1. hexagonal elpasolite CrCs2F6Na: r2SCAN+U atomic volume 17.0 Å³/atom [expt.: volume 17.06 Å³/atom (diffraction)]
2. Cu3Au-type HfIr3: DFT-r2SCAN formation energy from the elements -0.87 eV per atom